Calculated properties

LiPtGa2 (Fm-3m, cubic) by PBEsol -> calculated band gap Eg 0.0 eV
PtSb (P63/mmc, hexagonal), B4-type starting model by LAK -> formation energy -0.3 eV atom⁻¹
Ga4AsSb3 (Cmmm) by r2SCAN -> V/N 22 Å³/atom
Tl-1201 (Ba2CuTlO5), +3% isotropic strain within the (001) plane by PBE -> elastic strain energy 11.51 meV/atom, average in-plane normal stress (+ tensile, − compressive) 3.630 GPa
willemite-II Si3N4 (I-43d), -1.5% uniaxial strain along [111] by PBEsol (remark: doubtful: the k-points may have missed a band edge, or a crossing of bands) -> effective mass of electrons 0.58 m_e; vs experiment: Si3N4 (amorphous): electron mass 0.5 m_e (film, approximate value)
CoCuGe2 (Pmn21, orthorhombic), +1% biaxial strain parallel to (100), zero out-of-plane strain by PBEsol -> mean nearest-neighbor separation 2.355 angstrom, minimum first-shell coordination distance d_min of Ge 2.337 angstrom, largest Ge–ligand distance in the first coordination shell 2.862 angstrom
cesium copper trichloride (CsCuCl3) (C2221, orthorhombic), -1% isotropic strain within the (001) plane by BLYP+D3 -> elastic strain energy 0.893 meV/atom, average in-plane normal stress (+ tensile, − compressive) -0.506 GPa
MnFeCoNi9 (P4mm, tetragonal) by PET-OMat-S (machine-learned potential) -> lowest q = 0 optical phonon frequency ν_opt (minus sign if imaginary) 110.7 cm⁻¹
NbTi3O8 (P63mc) by SevenNet-l3i5 (machine-learned potential) -> energy relative to the C2/m phase 63.66 meV/atom
AgW (Pm-3m, cubic) by PBE -> average DOS within approximately ±0.2 eV of the Fermi level 1.276 states/eV per atom, average vF 3.714 10⁵ m/s
HfZrNb2S8 (P2/m, monoclinic) by PBE -> average DOS within approximately ±0.4 eV of the Fermi level 0.665 states/eV per atom
silver (Ag) (Fm-3m, cubic) by rSCAN (remark: doubtful) -> average DOS within approximately ±0.2 eV of the Fermi level 0.257 states/eV per atom
defect chalcopyrite CdGa2Se4 (I-4) by MACE-MPA-0 (machine-learned potential) -> G_Hill 17.84 GPa, VRH Young's modulus 45.14 GPa, C11 45.34 GPa, C12 21.16 GPa, C13 27.01 GPa, C33 48.70 GPa
GeSb2S4, two-dimensional (2D) nanosheet, -1% in-plane biaxial strain by optB88-vdW (remark: doubtful) -> E_vac − E_VBM 5.1 eV
Ga2PCl (R-3m, rhombohedral) by r2SCAN -> average DOS within approximately ±0.2 eV of the Fermi level 0.313 states/eV per atom, average vF 7.133 10⁵ m/s
LiOH (P4/nmm), -0.8% uniaxial strain along [110] by PBE+D3(BJ) -> V/N 8 Å³/atom; vs experiment: unstrained LiOH (P4/nmm): volume 9.08 Å³/atom (diffraction)
ordered GaSe0.5S0.5 (P-6m2, hexagonal) by r²SCAN+rVV10 (remark: doubtful: it includes the strain energy of another functional's geometry) -> formation energy -0.7 eV atom⁻¹
WMoS4 (P-6m2), +2.4% biaxial strain in the (0001) plane by LDA (VWN) -> direction-averaged hole mass mh (harmonic mean) 0.583 m_e
KLaHf2O6 (Amm2, orthorhombic), 8 GPa, relaxed from monoclinic Cm by r2SCAN -> calculated min. direct gap 4.290 eV
LiC (Immm) by PET-OMAD-S (machine-learned potential) -> V/N 11 Å³/atom; vs experiment: volume 11.99 Å³/atom (diffraction)
WC-type niobium nitride (P-6m2, hexagonal) by CHGNet 0.3.0 (machine-learned potential) -> V/N 11 Å³/atom; vs experiment: volume 10.44 Å³/atom (diffraction)
zirconium ditelluride (ZrTe2), two-dimensional (2D) nanosheet, with the lattice vectors of TiTe2 by WC -> average DOS within approximately ±0.2 eV of the Fermi level 0.486 states/eV per atom
Cd2Hg2ZnTe5 (Imm2, orthorhombic) by r²SCAN0 -> calculated band gap Eg 1.6 eV
ordered Al0.75Ga0.25As (P-43m, cubic), -2.25% isotropic strain within the (111) plane by PBEsol -> elastic strain energy 12.10 meV/atom, average in-plane normal stress (+ tensile, − compressive) -3.836 GPa